Task: estimate the DFT-PBE result for SrMgO2 (Pnma, No. 62) (remark: doubtful: it includes the strain energy of another functional's geometry).
Answer: formation energy -2.75 eV atom⁻¹

Q: What does DFT (r2SCAN) give for NiCu3 (Cmmm, No. 65) (+2.4% equibiaxial strain in (100))?
A: The density of states N(E) averaged over approximately E_F ± 0.2 eV is 0.458 states/eV per atom and the Fermi velocity averaged over the Fermi surface is 5.438 10⁵ m/s.

Q: What does PBEsol+SOC give for TiMoGe2 (P-6m2) (+0.8% biaxial strain in the (0001) plane)?
A: The density of states N(E) averaged over approximately E_F ± 0.2 eV is 0.642 states/eV per atom and the Fermi velocity averaged over the Fermi surface is 3.418 10⁵ m/s.

Task: estimate the DFT (r2SCAN) result for Ca2LaCP (P4mm, No. 99) (-0.75% equibiaxial strain in (001)).
Answer: energy difference ΔE with respect to the unstrained lattice 0.807 meV atom⁻¹ and ⟨σ_∥⟩ (tension positive) -0.653 GPa

Q: What does DFT (LDA) give for ordered Sn0.5Si0.5C (P-4m2, No. 115) (using the GeSiC2 cell parameters)?
A: The min. optical phonon freq. at Γ (imag. as negative) is 235.7 cm-1.

Q: What does PBE0 give for Li2CuTeS3I (Cm, No. 8)?
A: The computed E_g is 2.76 eV.

Q: What does DFT-PBEsol give for In7P6As (Cm, No. 8) (remark: without LO-TO splitting)?
A: The maximum zone-center phonon frequency (no LO-TO splitting) is 329 cm-1.

Q: What does DFT (LDA) give for Pt2Ni2GeSi3 (Pm, No. 6)?
A: The density of states N(E) averaged over approximately E_F ± 0.2 eV is 0.343 states/eV per atom.

Q: What does DFT (r2SCAN) give for SiC (P3m1, No. 156) (+1.5% equibiaxial strain in (10-10))?
A: The electron effective mass m* is 0.36 m₀.
When unstrained SiC (phase not stated) is measured, the electron mass is 0.6 m_e (mean value).

Task: estimate the PBEsol0 result for CsGeClI2 (Pmmm) (on the lattice of CsSnClI2).
Answer: computed minimum direct band gap 3.549 eV

Task: estimate the GFN1-xTB (tight binding) result for WMo3S3Se5 (Pm, No. 6) (remark: doubtful: it relaxed to a cell whose proportions differ from the given one's by over 8%).
Answer: V/N 18.8 Å³ per atom

Task: estimate the rigid-ion Morse (force field) result for MgZnGe2O6 (R3, No. 146).
Answer: Voigt–Reuss–Hill shear modulus 89.67 GPa, modulus of elasticity (Hill average) 232.3 GPa, second-order elastic constant C11 383.3 GPa, second-order elastic constant C12 147.9 GPa, second-order elastic constant C13 88.78 GPa and second-order elastic constant C33 309.0 GPa

Q: What does DFT-PBEsol give for TaWSi4 (Cmmm, No. 65)?
A: The min. optical phonon freq. at Γ (imag. as negative) is 140.9 cm-1.

Q: What does GFN1-xTB (tight binding) give for ZrS2 (P21/c, No. 14)?
A: The V/N is 21.1 Å³ per atom.

Task: estimate the DFT (r2SCAN) result for AuCd-type MoIr (+1% strain applied along the [010] axis).
Answer: V/N 14.9 Å³ per atom
When unstrained MoIr (Pmma) is measured, the volume is 14.64 Å³/atom (diffraction).

Task: estimate the DFT-PBEsol result for MgSnN2 (P3m1, No. 156) (at p = 4 GPa).
Answer: min. optical phonon freq. at Γ (imag. as negative) 121.9 cm-1

Task: estimate the DFT-PBEsol result for YTe (P-6m2) (+2.25% biaxial strain in the (0001) plane).
Answer: min. optical phonon freq. at Γ (imag. as negative) 156.2 cm-1

Task: estimate the DFT (r2SCAN) result for ordered Mg0.5Zn0.5O (P3m1, No. 156).
Answer: ΔE relative to Cm 1.01 meV atom⁻¹

Q: What does DFT (LDA) give for KNa3Ga6 (I4mm) (+3% biaxial strain in the (001) plane)?
A: The relative change in the (001) interplanar spacing is -1.007 %.

Task: estimate the MACE-MPA-0+D3(BJ) (machine-learned potential) result for ordered PtS1.25Se0.75 (Cm, No. 8) (at p = 4 GPa).
Answer: V/N 19.1 Å³ per atom

Q: What does GW (G0W0@PBE) give for ordered Hf0.5Zr0.5O2 (Pmmn, No. 59)?
A: The computed E_g is 5.79 eV.

Q: What does TPSS give for β-LiAl (Fd-3m, No. 227) (+3% strain applied along the [001] axis)?
A: The density of states N(E) averaged over approximately E_F ± 0.2 eV is 0.164 states/eV per atom, the Fermi velocity averaged over the Fermi surface is 5.805 10⁵ m/s, the energy difference ΔE with respect to the unstrained lattice is 1.161 meV atom⁻¹ and the axial stress under uniaxial loading (tensile positive) is 1.304 GPa.

Task: estimate the DFT-PBEsol result for gamma TiAl.
Answer: V/N 15.8 Å³ per atom

Q: What does hybrid DFT (HSE06) give for Pb2ZrSnO6 (Amm2, No. 38) (remark: doubtful: it includes the strain energy of another functional's geometry)?
A: The energy per atom referenced to the Pmm2 atomic arrangement is -6.637 meV atom⁻¹.

Task: estimate the DFT-PBEsol result for lonsdaleite-type Sn (remark: doubtful).
Answer: mass per unit volume 5.659 g/cc
Measurements on Sn (A5, I41/amd) find a density of 7.3 g/cm³ (298 K).

Task: estimate the WC result for TiNb (Cmmm, No. 65).
Answer: formation energy 0.03 eV atom⁻¹

Q: What does MACE-MPA-0+D3(BJ) (machine-learned potential) give for ordered Hf0.25Zr0.75O2 (R-3m, No. 166)?
A: The Voigt–Reuss–Hill shear modulus is 90.89 GPa, the modulus of elasticity (Hill average) is 242.7 GPa, the second-order elastic constant C11 is 363.5 GPa, the second-order elastic constant C12 is 156.9 GPa, the second-order elastic constant C13 is 215.0 GPa and the second-order elastic constant C33 is 306.9 GPa.

Task: estimate the MACE-MPA-0 (machine-learned potential) result for Hf2ZrTiO8 (P-4m2).
Answer: formation energy -3.44 eV atom⁻¹

Q: What does SevenNet-l3i5 (machine-learned potential) give for Hf2CoNi3Si4 (C222, No. 21) (-0.75% equibiaxial strain in (100))?
A: The V/N is 13.5 Å³ per atom.

Task: estimate the SevenNet-0 (machine-learned potential) result for TiRuO4 (P-421m) (+1% uniaxial strain along [001], other dimensions held) (remark: without LO-TO splitting).
Answer: maximum zone-center phonon frequency (no LO-TO splitting) 699 cm-1

Task: estimate the vdW-DF-C09 result for I2O5 (P21/c) (-3% biaxial strain in the (010) plane).
Answer: hole effective mass m_h* harmonically averaged over directions 2.511 m₀

Task: estimate the DFT-PBEsol result for chalcopyrite In0.5Ga0.5P (-3% equibiaxial strain in (001)).
Answer: a 5.497 Å, lattice parameter c 11.58 Å, mass per unit volume 4.678 g/cc, average distance from each atom to its closest neighbor 2.384 Å, minimum first-shell distance around Ga 2.341 Å and maximum first-shell Ga–neighbour separation r_max 2.342 Å